DFT results

Crystal	Symmetry	System	Functional	Remark	Result	measured
tetragonal CsFe2As2	I4/mmm	-	DFT-LDA	the magnetic order is undecided	site magnetic moment (max.) 0.68 μ_B; saturation magnetic polarisation J_s 0.14 T; unsigned degree of spin polarisation at E_F 63 %; energy advantage of parallel spin alignment over the best alternative arrangement 0.0 meV per magnetic atom	-
monoclinic OsO2F	C2	-	r2SCAN+rVV10	-	ρ 8.95 g/cc; cohesion energy 5.18 eV/atom	-
RbZnSb	P63/mmc	-	GGA-PBE	-	net spin moment 0.00 μB/atom	-
rhombohedral NaLa3ZnO6	R-3c	-	r2SCANh	-	net spin moment 0.00 μB/atom	-
orthorhombic KRu4P4	Cmmm	spin polarisation off	r2SCAN+rVV10	-	cell volume per atom 21.5 Å³ per atom	-
cubic ScNbOs2(110) slab	Fm-3m	-	r2SCAN meta-GGA	-	work function Φ 4.37 eV	-
triclinic Ti2N2BrF	P-1	-	r2SCAN+rVV10	-	modulus of rigidity (G) 26 GPa; E-modulus 67 GPa	-
NaCuVF6	P42nm	-	r2SCAN meta-GGA	-	theoretical minimum direct band gap 0.08 eV	-
monoclinic KLi2Be3P3	P21/m	-	r2SCAN+rVV10	-	cell volume per atom 17.3 Å³ per atom	-
hexagonal YOs3B2	P6/mmm	-	r2SCAN meta-GGA	-	ρ 14.16 g/cc; energy above the convex hull of competing phases 81 meV per atom; cohesion energy 7.18 eV/atom; electronic DOS g(E_F) 0.47 per eV per atom	-
rock-salt PbSe	Fm-3m	-	GGA-PBE	-	ρ 7.92 g/cc; energy above the convex hull of competing phases -321 meV per atom; cohesion energy 3.35 eV/atom	density = 8.284 g/cm³ (clausthalite, single crystal), cohesive energy = 523 kJ/mol (heats of formation)
TiMn2As	Cmcm	-	r2SCAN meta-GGA	-	site magnetic moment (max.) 2.98 μ_B; saturation magnetic polarisation J_s 0.00 T; unsigned degree of spin polarisation at E_F 0.0 %	-
β-OsP4	-	-	HSE06 hybrid DFT	-	theoretical band-gap energy 1.99 eV	band gap = 0.6 eV (h, triclinic, powder, 450 to 500 K, thermal gap, twice the resistivity activation energy, resistivity vs temperature)
SbSF	Pmc21	-	r2SCAN+D4	-	cell volume per atom 21.5 Å³ per atom	-
cubic Cs2SnBr6	-	-	HSEsol	-	theoretical minimum direct band gap 2.52 eV; ρ 4.52 g/cc; energy above the convex hull of competing phases -72 meV per atom	-
rhombohedral K3Mo2Cl9	R3	-	r2SCAN+U	-	site magnetic moment (max.) 2.07 μ_B; saturation magnetic polarisation J_s 0.00 T; energy advantage of parallel spin alignment over the best alternative arrangement -44 meV per magnetic atom	-
tetragonal HoMo2Ru4Ge2	P4/mmm	-	GGA-PBE	-	bulk modulus B_0 178 GPa	-
triclinic (PCl3)(POBr3)	P-1	-	r2SCAN+D4	-	ρ 2.71 g/cc; energy above the convex hull of competing phases 29 meV per atom	-
cubic GdCu2In	Fm-3m	-	r2SCAN meta-GGA	-	theoretical band-gap energy 0.00 eV	-
Ni4Cu3Al9	Pm-3m	-	r2SCAN meta-GGA	-	cell volume per atom 12.6 Å³ per atom	-
trigonal HfAl4C4	P-3m1	-	r2SCAN meta-GGA	-	cell volume per atom 11.7 Å³ per atom	-
tetragonal AgMoF8	P4/n	-	r2SCAN+U	-	cell volume per atom 21.7 Å³ per atom	-
tetragonal CaZnH4	I-42m	-	r2SCAN meta-GGA	-	ρ 2.59 g/cc; energy above the convex hull of competing phases 24 meV per atom; cohesion energy 2.49 eV/atom	-
orthorhombic LuNiGa	Imm2	-	r2SCAN meta-GGA	-	cell volume per atom 17.0 Å³ per atom	-
OsO3	Pm-3m	-	r2SCAN meta-GGA	-	E_form -1.05 eV/atom	-
cubic CoSeS	P213	-	r2SCAN meta-GGA	-	E_form -0.38 eV/atom	-
trigonal Hf7Ge2O18	P321	-	HSE06 hybrid DFT	-	theoretical minimum direct band gap 5.68 eV; ρ 8.90 g/cc	-
Cu2PdCl4	P21/c	-	HSE06 hybrid DFT	-	theoretical minimum direct band gap 1.50 eV	-
orthorhombic Mo2FeB	Cmcm	-	GGA-PBE	-	E_form -0.08 eV/atom	-
orthorhombic Ni6B	Ccce	-	r2SCAN meta-GGA	-	ρ 8.76 g/cc; cohesion energy 4.91 eV/atom; electronic DOS g(E_F) 1.055 per eV per atom	-
tetragonal SrCuSeF	P4/nmm	-	HSE06 hybrid DFT	-	theoretical minimum direct band gap 2.49 eV	SrCuSeF (P4/nmm): band gap = 2.8 eV (film, UV-vis-NIR optical transmission)
hexagonal CoPd3	P63/mmc	-	r2SCAN meta-GGA	-	E_form 0.03 eV/atom	-